Computed values

With HSEsol, we obtain for bixbyite-type thulium(III) sulfide (remark: 4f levels left out) a calculated Eg^dir of 3.03 eV.
With PBEsol, we obtain for AlB2-type magnesium diboride in P6/mmm, #191 a single-crystal elastic constant C33 of 267 GPa, a single-crystal elastic constant C44 of 75.3 GPa and a single-crystal elastic constant C66 of 185 GPa.
With PBE+D3, we obtain for xenotime erbium phosphate a lattice constant a of 6.858 angstrom and a c lattice constant of 5.997 angstrom. In the lab, it shows a = 6.863, c = 6.007 Å (zircon).
With SCAN, we obtain for cubic SmRh₂ in Fd-3m, #227 an E_form of -0.8 eV/atom. Measurements on SmRh2 (Fd-3m) find a formation enthalpy of -197 kJ/mol (by direct synthesis calorimetry).
With PBE, we obtain for CsCl-type thallium chloride an effective isotropic shear modulus μ of 7.77 GPa, an E_iso of 20.9 GPa, an orientation-averaged Poisson's ratio of 0.343, a single-crystal elastic constant C11 of 40.0 GPa, a single-crystal elastic constant C12 of 13.2 GPa and a single-crystal elastic constant C13 of 13.2 GPa. Experiment gives it a shear modulus of 9 GPa, a Young's modulus of 25 GPa, a Poisson's ratio of 0.33 (CsCl type, 300 K, Hill average from single-crystal constants, ultrasonic pulse), a C11 of 40.1 GPa (single crystal) and a C12 of 15.37 GPa (cubic, single crystal, 298 K).
With optB86b-vdW, we obtain for tetragonal Ag₃CuS₂ in I4₁/amd, #141 a calculated energy band gap of 0.0 eV. In the lab, it shows a band gap of 1.05 eV (tetragonal, 298 K, direct, approximate value).
With HSE06, we obtain for triclinic strontium lithium nitridoaluminate in P-1, #2 (geometry: r2SCAN) a calculated energy band gap of 4.1 eV. Experiment gives it a band gap of 4.7 eV.
With r²SCAN+rVV10, we obtain for orthorhombic barium orthosilicate a lattice constant a of 7.498 angstrom, a b of 5.766 angstrom and a c lattice constant of 10.186 angstrom. In the lab, Ba2SiO4 (Pnma) shows a = 7.507, b = 5.811, c = 10.22 Å (powder XRD, on the paper's own axes).
Calculations on WOCl4 in I4 with vdW-DF-cx yield a volume of 24 Å³/atom. Experiment gives WOCl4 (I4) a volume of 23.94 Å³/atom (diffraction).
Calculations on zinc blende gallium phosphide with B3LYP yield a static relative permittivity of 12. In the lab, it shows a static permittivity of 11.1 (zincblende, 300 K).
Calculations on rhombohedral antimony triiodide with vdW-DF2 yield a calculated energy band gap of 1.9 eV. Experimentally, SbI3 (R-3) has a band gap of 2.3 eV.
Calculations on Ag2WO4 in Pnn2 with LAK yield a volume of 15 Å³/atom.
With HSEsol, we obtain for Co3Al2Si3O12 in Ia-3d a calculated Eg^dir of 4.85 eV.
Calculations on cubic Cu₁₂Sb₄S₁₃ in I-43m, #217 with vdW-DF2 yield a single-crystal elastic constant C33 of 64.4 GPa, a single-crystal elastic constant C44 of 17.4 GPa and a single-crystal elastic constant C66 of 17.4 GPa.
With rVV10, we obtain for cubic vanadium nitride an effective isotropic shear modulus μ of 141 GPa, an E_iso of 362 GPa, an orientation-averaged Poisson's ratio of 0.281, a single-crystal elastic constant C11 of 521 GPa, a single-crystal elastic constant C12 of 152 GPa and a single-crystal elastic constant C13 of 152 GPa. In experiments on VN (Fm-3m), the shear modulus is 159 GPa (isotropic average) and the Young's modulus is 357 GPa (NaCl type). In experiments on VN (Fm-3m), the Poisson's ratio is 0.256 (film, VRH average of measured elastic constants), the C11 is 533 GPa (film, line-focus acoustic microscopy) and the C12 is 135 GPa (film, line-focus acoustic microscopy).
Calculations on rock-salt SrTe in Fm-3m with PBE+D3 yield a volume of 36 Å³/atom.
With HSE06+D3, we obtain for wurtzite magnesium telluride an E_form of -1.0 eV/atom. Experiment gives it a formation enthalpy of -208 kJ/mol (wurtzite (B4), 298 K).
With r²SCAN+D3, we obtain for cubic cadmium oxide in Fm-3m, #225 an optical dielectric constant of 5.78. As measured, it has an electronic permittivity of 5.4.
Calculations on β-sodium disulfide with B3LYP yield a volume of 23 Å³/atom. Experiment gives Na2S2 (R-3m) a volume of 26.23 Å³/atom (diffraction).
Calculations on rhombohedral K₃B₆O₁₀Br in R3m, #160 with MS2 yield a volume of 13 Å³/atom. Experimentally, it has a volume of 13.12 Å³/atom (296 K, diffraction).
With BEEF-vdW, we obtain for tetragonal LaCoGe₃ in I4mm, #107 a sound velocity, longitudinal of 4.70 km/s, a vT of 2.69 km/s and a T_Debye of 332 K.
Calculations on zinc blende gallium antimonide in F-43m, #216 with r²SCAN+rVV10, harmonic (remark: without LO-TO splitting) yield a top zone-centre optical mode of 227 cm⁻¹. In experiments on it, the highest zone-centre phonon is 226 cm⁻¹ (by Raman scattering, on a bulk sample).
With r2SCAN, we obtain for tetragonal manganese distannide in I4/mcm, #140 (remark: in its own antiferromagnetic order) a magnetic moment of 0.0 μ_B/atom.
Calculations on hydrophilite (calcium chloride) with HSEsol yield an E_form of -2.6 eV/atom. Experimentally, it has a formation enthalpy of -795.7 kJ/mol, or -2.749 eV/atom (298 K, experimental value from the JANAF tables).